Compound; Symmetry; System; expt.; Theory; Remark; Result
AlF3; R-3m; -; -; DFT-PBEsol; -; "shear modulus (Hill average) 79.97 GPa; Young's modulus (Hill average) 199.6 GPa; elastic constant C13 94.82 GPa; elastic constant C33 203.7 GPa; Poisson's ratio (Hill average) 0.248; longitudinal speed of sound in a polycrystal 8.964 km/s"
β-Ga2O3; -; -; formation enthalpy -1080 kJ/mol (298 K); DFT-PBE; doubtful: it includes the strain energy of another functional's geometry; energy of formation -1.8 eV per atom
Mg2ZnSTe2; P3m1; (11-20)-oriented surface, film 8.7 angstroms in thickness; -; PBE+D3(BJ); doubtful: it includes the strain energy of another functional's geometry; surface energy 0.4 J/m²
baddeleyite-type NbNO; P21/c; (010) surface, 7.5 Å film; NbNO (P21/c): band gap 2.1 eV (film); HSE06@PBE; -; computed band gap 1.9 eV
L12 ScPd3; Pm-3m; (111)-oriented surface, film 4.6 angstroms in thickness; -; DFT-PBEsol; -; "mean distance to the nearest neighbour 2.665 Å; distance between the film's outermost nuclei 2.231 Å; shortest distance between two atoms 2.665 Å"
TiCu2Al; P4mm; -; -; PW91; -; computed band gap 0.0 eV
Cr2In; I4/mmm; (110) surface, 8.5 Å film; -; DFT-PBEsol; -; work function 4.7 eV
K2MgZnF6; Fm-3m; thallium dopant on a magnesium site, 14.3% Tl-doped; -; DFT-r2SCAN; -; "lattice constant a 8.128 Å; mean distance from the doped site to its 6 nearest neighbours 2.274 Å; change in volume per atom 3.834 %"
Se; Pbam; (110)-oriented surface, film 7.2 angstroms in thickness; Se (P3121): mean surface energy 0.291 J/m² (sessile drop); SevenNet-l3i5 (machine-learned potential); -; surface energy 0.0 J/m²
briartite (Cu2FeGeS4); -; antimony dopant on a germanium site, 1 in every 4 substituted; -; DFT-PBE; not the ground state; substitution energy 1.1 eV
orthorhombic BaCl2; Pnma; -; formation enthalpy -860.8 kJ/mol, or -2.974 eV/atom (298 K); PET-MAD-S 1.6 (machine-learned potential); -; energy of formation -3.0 eV per atom
MgInAlO4; R3m; germanium dopant on an aluminum site, 1 in every 4 substituted; -; PBE+D3; doubtful: it includes the strain energy of another functional's geometry; substitution energy 5.1 eV
β-Ag2Te; -; (010)-oriented surface, film 4.4 angstroms in thickness; -; PET-MAD-S 1.6 (machine-learned potential); -; surface energy 0.3 J/m²
B2 YZn; Pm-3m; -; -; DFT-PBE; -; "density of states within about 0.4 eV of the Fermi level 0.918 states/eV per atom; Drude plasma energy (mean over directions) 4.152 eV; resistivity times mean free path, ρλ (mean over directions) 10.62 10⁻¹⁶ Ω m²"
ZrTiS4; P-3m1; neutral zirconium vacancy, 24-atom supercell; -; PBE+D3(BJ); doubtful: the moment doesn't fit the electron count, so bands are partly filled on this k-mesh; "net spin moment of the cell 2.285 μB; largest spin moment on one atom 0.238 μB"
BaSrZrTiO6; Pmmm; -; -; DFT-PBE; doubtful: the cell and its end members may not have kept one structure; energy of mixing from Ba2ZrTiO6 and Sr2ZrTiO6 in the P4/mmm structure 2.121 meV/atom
Au2Cu2InSn3; P3m1; -; -; revPBE+D3(BJ); doubtful: it includes the strain energy of another functional's geometry; energy of mixing from AuCuSn2 and AuCuIn2 in the P-3m1 structure -11.63 meV/atom
Ti2Mo2CN; I-4m2; neutral Mo vacancy, 30-atom cell, from the pure elements; -; DFT-PBE; doubtful: it includes the strain energy of another functional's geometry; defect formation energy 2.1 eV
Zr2SiGe; P21/m; (010) surface, 7.7 Å film; -; DFT-r2SCAN; -; computed band gap 0.0 eV
Sn4S3Se5; Pm; Bi substituting for S (site 1 of 3), 1 in 6; -; SevenNet-l3i5+D3(BJ) (machine-learned potential); -; substitution energy 1.1 eV
MoSeTe; P-6m2; arsenic dopant on a selenium site, 12.5% As-doped, under -0.75% (0001) epitaxial strain; -; rev-vdW-DF2; -; "lattice constant a 3.358 Å; lattice constant c 13.42 Å; mean distance from the doped site to its 3 nearest neighbours 2.546 Å; change in volume per atom -1.743 %"
1T-SnSe2; P-3m1; sheet, 2 layers; bulk SnSe2 (1T layered hexagonal (trigonal), P-3m1): band gap 1.21 eV (77.6 K, scanning tunneling spectroscopy); PBE0@PBE; -; computed band gap 1.9 eV
Ga2CO; P3m1; (11-20)-oriented surface, film 6.7 angstroms in thickness; -; PBE+D3(BJ); doubtful: it includes the strain energy of another functional's geometry; surface energy 1.3 J/m²
MnSe; Fm-3m; -; MnSe (α, Fm-3m): formation enthalpy -177.9 kJ/mol (298.15 K, evaluated from high-temperature and solubility data); DFT-PBE; doubtful: it includes the strain energy of another functional's geometry; energy of formation -0.3 eV per atom
Li3NbTe4; P-43m; -; -; DFT-PBE; -; mean electron mass 1.18 electron masses
ferroelectric LiTaO3; R3c; (11-20)-oriented surface, film 5.2 angstroms in thickness; -; r²SCAN+D3(BJ)-ATM; -; surface energy 1.4 J/m²
Mg5Al3; Amm2; -; -; MACE-MPA-0 (machine-learned potential); -; bulk modulus 50 GPa
BaInBO3F2; P-62c; neutral B vacancy, 48-atom cell, from the pure elements; -; MACE-MPA-0 (machine-learned potential); -; defect formation energy 7.8 eV
GaTe; -; sheet; -; DFT-PBEsol; -; ionization potential 5.4 eV
TiO2; Pnma; (010)-oriented surface, film 7.5 angstroms in thickness; TiO2 (phase not stated): electron affinity 4 eV; DFT-PBEsol; -; electron affinity 4.4 eV
β-SrSi2; I41/amd; -; formation enthalpy -120.9 kJ/mol (298 K, Knudsen effusion mass spectrometry and weight loss); PBEsol+D3(BJ); doubtful: it includes the strain energy of another functional's geometry; energy of formation -0.5 eV per atom
SnSi2CGe2; Imm2; (100)-oriented surface, film 5.6 angstroms in thickness; -; DFT (LDA); -; work function 5.0 eV